ZnGeP2 (P-4m2), +3% biaxial strain in the (001) plane by GGA-PBEsol -> lowest Γ-point phonon frequency excluding acoustic modes (imaginary reported as negative) 93.39 cm^-1
Ba3Mn2O8 (R-3m) by MS0 -> largest local magnetic moment (spin contribution) 1.558 Bohr magnetons
RbCdP (P4/nmm, no. 129), with the lattice vectors of RbZnP by optPBE-vdW -> theoretical minimum vertical band gap 0.740 eV
Ag2InGaSeTe3 (P1, no. 1) by r²SCAN -> cell volume per atom 30.8 Å3/atom
K2TaBiO6 (Fm-3m) by HSE -> lowest Γ-point phonon frequency excluding acoustic modes (imaginary reported as negative) 112.7 cm^-1
Cd2SnPbSb4 (I-4, no. 82) by r²SCAN -> theoretical band gap 0.00 eV
BaCu4P2 (Cmmm, no. 65) by r²SCAN -> a 3.963 Å, unit-cell parameter b 15.24 Å, lattice constant c 4.009 Å, mass density 6.221 g/cc, mean nearest-neighbor separation 2.436 Å
C15 LaIr2 by r²SCAN -> cell volume per atom 19.0 Å3/atom [observed: volume = 18.92 Å³/atom (diffraction)]
ZrWSe2Te2 (P2/m) by HSE -> near-Fermi-level density of states (DOS, window half-width ≈ 0.2 eV) 0.445 states/eV per atom
ordered Mg0.75Zn0.25Se (Amm2, no. 38) by LDA (VWN) -> theoretical band gap 1.88 eV
Ag2ZnIn (I-4m2) by r²SCAN -> a 4.163 Å, lattice constant c 8.217 Å, mass density 9.232 g/cc, mean nearest-neighbor separation 2.925 Å
MnCdZnO3 (P-3m1, no. 164), with the lattice vectors of MgCdZnO3 by r²SCAN+rVV10 -> net magnetization 0.83 μ_B/atom
SnGeSi (P-3m1, no. 164) by HSE (remark: doubtful) -> theoretical band gap 0.21 eV
ZrTiTa2Si2 (P4mm) by PBEsol+DMFT -> highest long-lived on-site d-electron moment in the paramagnetic (PM) phase 0.127 Bohr magnetons, max. d-shell μ_inst 1.619 Bohr magnetons, mass enhancement m*/m 1.068
Hg4SeS2Te (Pm, no. 6) by HSE12s -> energy of mixing ΔE_mix (reference states: Hg4S3Te and Hg4Se3Te, both in space group Amm2) 4.679 meV/atom
AuScTe2 (I-42d, no. 122) by r²SCAN -> formation energy -0.71 eV per atom
cubic dititanium carbide by SCAN -> near-Fermi-level density of states (DOS, window half-width ≈ 0.4 eV) 0.493 states/eV per atom
InAlBP3 (P3m1) by LDA -> incompressibility 90 GPa
BaSr5Si2O10 (Fmm2), -1.2% biaxial strain in the (001) plane by rigid-ion Morse (force field) -> E_strain 1.916 meV/atom, half-trace of the in-plane stress tensor (compression negative) -1.668 GPa
ScBN2 (R3m, no. 160) by GGA-PBEsol (remark: doubtful) -> harmonic mean of the directional hole effective masses 1.996 m₀
MnPd8 (I4/mmm, no. 139) by GGA-PBEsol -> elastic constant C13 169.7 GPa, elastic constant C33 236.5 GPa, elastic constant C44 95.69 GPa, largest local magnetic moment (spin contribution) 3.883 Bohr magnetons, Poisson's ratio from the Hill-averaged bulk and shear moduli 0.351, longitudinal sound speed in the polycrystalline material 4.894 km s⁻¹
Ti4AgInN2 (P-6m2) by r²SCAN+SOC (remark: doubtful: it includes the strain energy of another functional's geometry) -> formation energy -1.12 eV per atom
magnesium metasilicate post-perovskite, -1% axial strain in the [010] direction by rigid-ion Morse (force field) -> E_strain 0.945 meV/atom, uniaxial stress (tension positive) -3.527 GPa
PtIn4 (Pm-3m, no. 221) by HSE -> theoretical band gap 0.00 eV
InGa3PSb3 (P3m1, no. 156), -1% axial strain in the [1-100] direction by r²SCAN+rVV10 -> cell volume per atom 27.6 Å3/atom
ordered HgS0.5Se0.5 (P3m1, no. 156) by LDA (remark: doubtful: it includes the strain energy of another functional's geometry) -> formation energy -0.24 eV per atom
KMgAuSe2 (P2/c, no. 13) by PET-OMat-S+D3(BJ) (machine-learned potential) -> formation energy -0.93 eV per atom
Mg2Ir2P (P4/mbm, no. 127) by TM -> formation energy -0.35 eV per atom
KLuSe2 (P-3m1, no. 164) by HSE -> theoretical minimum vertical band gap 3.441 eV
KNaLiVTe4 (I-4, no. 82) by WC -> formation energy -0.59 eV per atom
InVSe2 (P-6m2, no. 187) by WC -> near-Fermi-level density of states (DOS, window half-width ≈ 0.2 eV) 0.557 states/eV per atom, average electron speed at the Fermi level 3.504 10⁵ m/s
La3AgO6 (P2/m) by MACE-MPA-0 (machine-learned potential) -> cell volume per atom 15.9 Å3/atom